DFT results

HSE06 gives a two-dimensional crystal of orthorhombic C (space group No. 69) (5-layer slab) a calculated band gap of 0.00 eV. In experiments on C (graphene), the band gap is 0.5 eV (monolayer, film, epitaxial layer periodically bonded to SiC substrate, grown at 1360 C; not free-standing graphene, angle-resolved photoemission). PBE gives the (1 1 0) surface plane of orthorhombic CrHTi (space group No. 38) (5.0 Å thin film) (remark: doubtful) a calculated band gap of 0.00 eV. r2SCAN predicts that the (001) surface of BaNi2As2 (space group C2/m) (11.7 Å film) has a calculated band gap of 0.00 eV. When bulk BaNi2As2 (C2/m) is measured, the band gap is 0 eV (a metal, no gap). HSE06@PBE gives a thin (110)-oriented layer of MgO (thickness: approx. 7 Å) a calculated band gap of 3.51 eV. RPBE predicts that the (0 1 0) surface plane of orthorhombic NbW2 (space group No. 65) (6.8 Å thin film) has a calculated band gap of 0.00 eV. HSE06@PBE gives a two-dimensional crystal of rhombohedral BiNbO6Sn2 (space group No. 146) (1-layer slab) a calculated band gap of 3.93 eV. PBEsol gives the (1 1 1) surface plane of L12 Ir3Sc (space group No. 221) (6.7 Å thin film) a calculated band gap of 0.00 eV. PBE0@PBE predicts that a thin (110)-oriented layer of ClCs (~8 Å thick, outermost Cs replaced by Tl) has a calculated band gap of 4.10 eV. HSEsol gives a two-dimensional crystal of rhombohedral BiSbSe3 (space group No. 160) (2-layer slab) a calculated band gap of 0.64 eV. TPSS predicts that SbSI (space group Pnma) has a calculated band gap of 1.65 eV. Measurements on it find a band gap of 1.89 eV (paraelectric orthorhombic Pnma, single crystal, 300 K, optical absorption spectroscopy). LDA gives the (001) surface of Sc4InN5 (space group I4/m) (9.1 Å film) a calculated band gap of 1.07 eV. PBEsol predicts that a two-dimensional crystal of monoclinic MoS2Se2W (space group No. 8) (2-layer slab) has a calculated band gap of 1.23 eV. Experimentally, MoS2Se2W (alloy, P63/mmc) has an optical gap of 1.74 eV (nanostructure, UV-Vis absorbance).